{"formula": "ordered Cd0.25Hg0.5Zn0.25S", "sg": "Cm", "xc": "MACE-MPA-0 (machine-learned potential)", "formation energy [eV/atom]": -0.42}
{"formula": "PdNi7Ge4Si4", "sg": "Pm", "xc": "AM05", "remark": "doubtful: it includes the strain energy of another functional's geometry", "formation energy [eV/atom]": -0.48}
{"formula": "α-SnO", "case": "free-standing 2D crystal, 1-layer-thick film", "xc": "MACE-MPA-0 (machine-learned potential)", "remark": "doubtful: it includes the strain energy of another functional's geometry", "formation energy [eV/atom]": -1.35}
{"formula": "Cd2HgSeTe2", "sg": "P3m1", "xc": "SCAN", "remark": "doubtful: it includes the strain energy of another functional's geometry", "formation energy [eV/atom]": -0.38}
{"formula": "CdBiO2Cl", "sg": "P21/m", "case": "free-standing 2D crystal, 1-layer-thick film", "xc": "DFT-LDA", "formation energy [eV/atom]": -1.13}
{"formula": "α-SnSe", "case": "free-standing 2D crystal, 1-layer-thick film", "xc": "DFT (PBE)", "remark": "doubtful: it includes the strain energy of another functional's geometry", "formation energy [eV/atom]": -0.38}
{"formula": "Na2PtH6", "sg": "Fm-3m", "xc": "SCAN", "remark": "doubtful: it includes the strain energy of another functional's geometry", "formation energy [eV/atom]": -0.50}
{"formula": "In6P4SbAs", "sg": "C222", "xc": "AM05", "remark": "doubtful: it includes the strain energy of another functional's geometry", "formation energy [eV/atom]": -0.17}
{"formula": "RhWO2S2", "sg": "Cmmm", "xc": "DFT (PBE)", "remark": "doubtful: it includes the strain energy of another functional's geometry", "formation energy [eV/atom]": -0.82}
{"formula": "ordered Ga0.5Al0.5N", "sg": "P4/mmm", "xc": "optB88-vdW", "remark": "doubtful: it includes the strain energy of another functional's geometry", "formation energy [eV/atom]": -0.78}
{"formula": "LaTe3", "sg": "Cmcm", "xc": "PBE+D3(BJ)", "formation energy [eV/atom]": -1.10}
{"formula": "CsCaBr3", "sg": "P63/mmc", "xc": "RPBE", "remark": "doubtful: it includes the strain energy of another functional's geometry", "formation energy [eV/atom]": -1.97}
{"formula": "AlNbAs2Br2", "sg": "Pm", "xc": "PET-MAD-S 1.6+D3(BJ) (machine-learned potential)", "formation energy [eV/atom]": -0.58}
{"formula": "BiSc3SeTe5", "sg": "Cm", "xc": "DFT-LDA", "formation energy [eV/atom]": -0.90}
{"formula": "Ga6Te3Se2S", "case": "free-standing 2D crystal", "xc": "DFT (PBE)", "formation energy [eV/atom]": -0.48}
{"formula": "ordered Pt2Ge0.25Si0.75", "sg": "C2/m", "xc": "SevenNet-0 (machine-learned potential)", "remark": "doubtful", "formation energy [eV/atom]": -0.63}
{"formula": "ordered GaSb0.25As0.75", "sg": "P-43m", "xc": "MACE-MPA-0+D3(BJ) (machine-learned potential)", "formation energy [eV/atom]": -0.25}
{"formula": "CoPtGeSi", "sg": "P21", "xc": "DFT (PBEsol)", "formation energy [eV/atom]": -0.37}
{"formula": "Ni6CuAgAl8", "sg": "Cmmm", "xc": "DFT-LDA", "formation energy [eV/atom]": -0.55}
{"formula": "Nb2CrFe", "sg": "P4/mmm", "xc": "MACE-MPA-0 (machine-learned potential)", "formation energy [eV/atom]": -0.02}
{"formula": "tetragonal YOCl", "sg": "P4/nmm", "xc": "DFT (PBE)", "formation energy [eV/atom]": -3.10, "observed": "formation enthalpy = -1020 kJ/mol (powder, 298 K, oxide melt drop solution calorimetry)"}
{"formula": "ScZnInO4", "sg": "R3m", "xc": "DFT (PBE)", "remark": "doubtful: it includes the strain energy of another functional's geometry", "formation energy [eV/atom]": -2.23}
{"formula": "TiSn3O8", "sg": "P3m1", "xc": "SevenNet-l3i5 (machine-learned potential)", "formation energy [eV/atom]": -1.68}
{"formula": "BiSb3Se2Te4", "sg": "Cm", "xc": "PET-OMat-S (machine-learned potential)", "formation energy [eV/atom]": -0.20}
{"formula": "Pt4SSe7", "sg": "Pm", "case": "sheet, 1 layer", "xc": "DFT (PBEsol)", "remark": "doubtful: it includes the strain energy of another functional's geometry", "formation energy [eV/atom]": -0.35}
{"formula": "InSe", "sg": "R3m", "xc": "PBE+D3", "remark": "doubtful: it includes the strain energy of another functional's geometry", "formation energy [eV/atom]": -0.55, "observed": "formation enthalpy = -118 kJ/mol, or -0.6115 eV/atom (rhombohedral, 298 K)"}
{"formula": "HfZr2Ti3NiAl2", "sg": "Amm2", "xc": "DFT-LDA", "formation energy [eV/atom]": -0.28}
{"formula": "MnP-type NiSi", "sg": "Pnma", "xc": "r2SCAN meta-GGA", "remark": "doubtful: it includes the strain energy of another functional's geometry", "formation energy [eV/atom]": -0.47, "observed": "formation enthalpy = -85.9 kJ/mol"}
{"formula": "Sr2ZrPbO6", "sg": "P4/mbm", "xc": "SevenNet-0 (machine-learned potential)", "formation energy [eV/atom]": -2.49}
{"formula": "MnP-type PtGe", "xc": "DFT-LDA", "remark": "doubtful: it includes the strain energy of another functional's geometry", "formation energy [eV/atom]": -0.43, "observed": "formation enthalpy = -0.47 eV per atom (by direct synthesis calorimetry)"}
{"formula": "beta-brass (CuZn)", "sg": "Pm-3m", "xc": "DFT (PBEsol)", "formation energy [eV/atom]": -0.10, "observed": "formation enthalpy = -23 kJ/mol, or -0.12 eV/atom"}
{"formula": "ordered Sn0.75Ge0.25TeSe", "case": "free-standing 2D crystal", "xc": "DFT-LDA", "formation energy [eV/atom]": -0.06}